Computed values

* B19 TiAu (Pmma): GGA-PBEsol magnetic moment 0.26 μB/atom
* intermetallic Ta2WFe (#123), AFM stacking of FM (110) layers: GGA-PBEsol magnetic moment 0.00 μB/atom
* intermetallic NiAg2Cu4 (#160), P = 5 GPa: r²SCAN magnetic moment 0.06 μB/atom
* Ni4Au3 (I4/mmm), spins ferromagnetic: WC magnetic moment 0.31 μB/atom
* GdBi2O4Cl (#123), under biaxial strain of -3% in the (001) plane: HSE magnetic moment 0.88 μB/atom
* Fe (Fm-3m), +0.5% uniaxial strain along [111]: PBEsol+SOC (remark: doubtful) magnetic moment 0.43 μB/atom; vs observed: unstrained Fe (phase not stated): saturation moment per atom = 2.2 μB (300 K, bulk value)
* intermetallic Fe2Pt7 (#162), +1% strain applied along the [0001] axis: GGA-PBEsol magnetic moment 0.93 μB/atom
* L10 FeNi (#123): N12-SX magnetic moment 1.70 μB/atom; vs observed: FeNi (alloy, Fm-3m): saturation moment per atom = 1.64 μB (magnetic induction)